C5Si2Ta2V (#156) by DFT-r2SCAN -> lowest optical-branch frequency at the BZ center (negative for an imaginary mode) 45.29 1/cm
AuBiCa (#186) by DFT-PBEsol -> crystallographic density D_x 9.719 g/cc, mean nearest-neighbor separation 2.938 Å, a 4.776 Å, cell parameter along the c axis 7.717 Å, average nearest-neighbor distance at the 10-coordinate Bi site 3.189 Å
Ga4As2BiP (I-4) by HSE12s -> V/N 24.1 Å³ per atom
CNNaO (#160), pressure: 7.5 GPa by DFT-PBEsol -> V/N 11.7 Å³ per atom; vs measured: CNNaO (R3m) at ambient pressure: volume = 13.93 Å³/atom (diffraction)
Ba3O9Sn2Ti (#164) by r²SCAN+D3(BJ)-ATM -> static dielectric constant κ 27.5
Sr2Pb4Sb3As (Cm) by DFT-HSE06 -> V/N 34.2 Å³ per atom
AsO4Ta (#88) by DFT-r2SCAN -> V/N 11.2 Å³ per atom
Cu3S2TaTe2 (#35) by DFT-r2SCAN -> V/N 23.5 Å³ per atom
GeK2MgO4 (#82) by DFT-PBEsol -> V/N 15.4 Å³ per atom
BaSn2Te4Tl2 (#12) by DFT-r2SCAN -> heat of formation -0.68 eV atom⁻¹
Al3Ti4 (#139) by PET-OMat-S (machine-learned potential) -> heat of formation -0.22 eV atom⁻¹
Ga5N3P2 (R3m) by DFT-r2SCAN -> DOS within ~0.2 eV of E_F 0.042 states/eV per atom
ScY2AlN4 (I-4) by MACE-MPA-0 (machine-learned potential) (remark: without LO-TO splitting) -> highest phonon wavenumber at q = 0 (without LO–TO splitting) 591 1/cm
SnTa5 (#65) by DFT-r2SCAN (remark: without LO-TO splitting) -> highest phonon wavenumber at q = 0 (without LO–TO splitting) 211 1/cm
Ag2Ti (#191) by BEEF-vdW -> heat of formation 0.15 eV atom⁻¹
Pb3Se4Sn (#166) by DFT-PBEsol -> lowest optical-branch frequency at the BZ center (negative for an imaginary mode) 40.21 1/cm
MgPb2Se4Sn (#10) by SG4 -> V/N 25.7 Å³ per atom
InMg4NbO8 (#216) by PET-MAD-S 1.6 (machine-learned potential) -> V/N 11.4 Å³ per atom
GaTiZn (#187) by RPA@r²SCAN -> heat of formation -0.35 eV atom⁻¹
BeIn2SnAs2P2 (C2), at 3 GPa by DFT-HSE06 -> lowest optical-branch frequency at the BZ center (negative for an imaginary mode) 72.96 1/cm
InRbS4Y2 (#187), -1% (11-20) biaxial strain by DFT-r2SCAN -> V/N 26.2 Å³ per atom
SbVZr (#139) by MS1 -> calculated VBM–CBM gap 0.00 eV
D019 WCo3 (P63/mmc), -3% biaxial strain in the (0001) plane by EAM (force field) -> V/N 11.6 Å³ per atom; vs measured: unstrained WCo3 (P63/mmc): volume = 11.69 Å³/atom (diffraction)
B6FeTi2 (#166) by SCAN -> DOS within ~0.2 eV of E_F 0.325 states/eV per atom, spin polarization ratio near the Fermi energy 50.00 %, maximum local spin moment 3.092 μB
AlCrMn (#129) by DFT-PBEsol (remark: without LO-TO splitting) -> highest phonon wavenumber at q = 0 (without LO–TO splitting) 416 1/cm
Al7As3P4 (#146) by BEEF-vdW -> V/N 22.0 Å³ per atom
AlAs2B4Sb3 (#44) by SCAN+rVV10 -> DOS within ~0.2 eV of E_F 0.066 states/eV per atom
Co5Ge4NiPt2 (#42) by DFT-r2SCAN (remark: doubtful) -> V/N 13.1 Å³ per atom
GeMg4SeTe4 (I4/mmm), at 4 GPa by PET-OMAD-S (machine-learned potential) -> V/N 23.2 Å³ per atom
Hg2MgMn2Te5 (#44) by MACE-MPA-0 (machine-learned potential) (remark: not the ground state) -> lowest optical-branch frequency at the BZ center (negative for an imaginary mode) 24.29 1/cm
CGaMn2 (#12) by DFT-HSE06 (remark: doubtful) -> lowest optical-branch frequency at the BZ center (negative for an imaginary mode) 104.9 1/cm
ZrMoS2Te2 (P3m1) by rVV10 -> heat of formation -0.76 eV atom⁻¹